Simulation summary

At the DFT-PBEsol level, L10 NiFe [P4/mmm] (started as Cmmm) shows an average volume per atom of 10.8 Å3/atom. In experiments on it, the volume is 11.49 Å³/atom (diffraction).
At the DFT-PBE level, In2SSe2 [P-6m2] shows an average volume per atom of 27.6 Å3/atom.
At the DFT (LDA) level, CuBa2HgO4 [P4/mmm] (remark: without LO-TO splitting) shows a highest optical phonon frequency at Γ of 630 cm⁻¹.
According to DFT (r2SCAN), SnCdHgSe3 [P3m1] has an average volume per atom of 31.9 Å3/atom.
According to rSCAN, an isolated sheet of YLaTe6 has a density of states N(E) averaged over approximately E_F ± 0.2 eV of 0.196 states/eV per atom.
At the WC level, gamma-Ge2SiN4 (remark: doubtful: it includes the strain energy of another functional's geometry) shows a relative total energy vs. the orthorhombic Imma polymorph (form 1) of 89.32 meV per atom.
According to PET-OMAD-S (machine-learned potential), AlY2BN4 [Cm] has a formation energy per atom of -1.16 eV/atom.
According to DFT-PBE, NbTaLi2O6 [R3] (biaxial ε_∥ = +3.6%, (0001) plane) has a strain energy of 16.31 meV per atom and a mean in-plane stress σ_∥ (positive = tensile) of 6.505 GPa.
According to rigid-ion Morse (force field), ZnMgSiO4 [Imma] (biaxial ε_∥ = -0.8%, (001) plane) has a strain energy of 0.741 meV per atom and a mean in-plane stress σ_∥ (positive = tensile) of -1.526 GPa.
According to SevenNet-l3i5 (machine-learned potential), Sc2GaAlO6 [P-6m2] (-0.8% uniaxial strain along [0001]) has a strain energy of 0.397 meV per atom and an axial stress under uniaxial loading (tensile positive) of -1.438 GPa.
At the hybrid DFT (HSE06) level, Bi5Sb3 [R3m] shows a theoretical band-gap energy of 0.00 eV.
According to revPBE, In2Li4SbAs [P4/mmm] has a formation energy per atom of -0.34 eV/atom.
At the DFT-PBEsol level, NaSb [Fd-3m] (remark: without LO-TO splitting) shows a highest optical phonon frequency at Γ of 169 cm⁻¹.
According to DFT-PBE, HgLaTe2 [R-3m] (on the lattice of KLaTe2) has a mean nearest-neighbour distance of 3.344 angstrom and a mean distance between the mercury site and the 6 closest atoms of 3.572 angstrom.
According to DFT (r2SCAN), In3PSb2 [P3m1] (remark: doubtful: it includes the strain energy of another functional's geometry) has a formation energy per atom of -0.23 eV/atom.
At the DFT-PBEsol level, SnAlCe [I41md] (biaxial ε_∥ = -0.8%, (001) plane) shows a spin polarisation near the Fermi level of 82.45 %, a max. atomic spin moment m_s of 0.772 μB, a strain energy of 1.019 meV per atom and a mean in-plane stress σ_∥ (positive = tensile) of -0.880 GPa.
At the DFT-PBE level, Sr2IrNiO6 [I4/m] (at 4 GPa) shows a volumetric change of -2.656 %.
According to DFT (LDA), PbCsBr2Cl [P4/mmm] (biaxial ε_∥ = +2%, (110) plane) has an out-of-plane strain normal to (110) of -2.088 %.
According to DFT-PBEsol, SiGe [R3m] ((11-20)-plane biaxial strain: -3%, cell clamped out of plane) has a theoretical band-gap energy of 0.00 eV. Experiment gives Si0.5Ge0.5 (alloy, amorphous) an optical gap of 1.45 eV (film, hydrogenated a-Si,Ge:H, about 50 at.% Ge, glow discharge, Tauc plot).
According to DFT-PBEsol, GaSb3SeTe5 [Imm2] (+2% uniaxial strain along [010]) has a unit-cell edge length a of 4.241 angstrom, a unit-cell parameter b of 6.250 angstrom, a cell length c of 21.94 angstrom, a density ρ of 6.578 g/cc, a mean nearest-neighbour distance of 2.990 angstrom and a shortest Ga–X distance (X in the first shell) of 2.940 angstrom.
According to DFT-PBEsol, pyrite-type ZnSe2 (uniaxial [110] strain of -1%) (remark: doubtful: the k-points may have missed a band edge, or a crossing of bands) has an electron band mass of 0.39 m₀.
At the DFT-PBEsol level, SnInAg [F-43m] shows an average volume per atom of 25.5 Å3/atom.
According to PET-OMat-S (machine-learned potential), AlGa5P4As2 [P3m1] has a lowest zone-centre optic mode frequency (negative when imaginary) of 39.57 cm⁻¹.
At the HSE06@PBE level, AlGaO3 [Pmn21] (biaxial ε_∥ = -1%, (001) plane) shows a theoretical band-gap energy of 4.35 eV. In experiments on AlGaO3 (alloy, R-3c), the band gap is 6.45 eV (film, XPS energy-loss onset).
At the SevenNet-l3i5 (machine-learned potential) level, AlAsO4 [P3221] shows an average volume per atom of 14.5 Å3/atom. In the lab, AlAsO4 (P3221) shows a volume of 13.61 Å³/atom (173 K, diffraction).
At the DFT-PBEsol level, K2BaS2 [P-3m1] (remark: without LO-TO splitting) shows a highest optical phonon frequency at Γ of 200 cm⁻¹.
According to PBE+D3(BJ), AlCuAsCl [R3m] has a formation energy per atom of -0.28 eV/atom.
At the DFT (r2SCAN) level, CdPbSe2 [R-3m] (at a pressure of 1 GPa) shows a theoretical band-gap energy of 0.69 eV.
According to DFT-PBEsol, orthorhombic ZnSiN2 [Pna21] has an electron band mass of 0.33 m₀.
According to rev-vdW-DF2, SnBr2 [P-3m1] (lattice parameters set to NiBr2 values) has an elastic stiffness constant C11 of 105.8 GPa, an elastic stiffness constant C12 of 52.89 GPa, an elastic stiffness constant C13 of 97.40 GPa, an elastic stiffness constant C33 of 166.8 GPa and an elastic stiffness constant C44 of 60.51 GPa.
According to DFT-PBEsol, Ta2ScLaO8 [Cm] has an average volume per atom of 13.3 Å3/atom.
According to PET-OMat-S (machine-learned potential), Ti3Mn3InSb [Amm2] has an average volume per atom of 16.6 Å3/atom.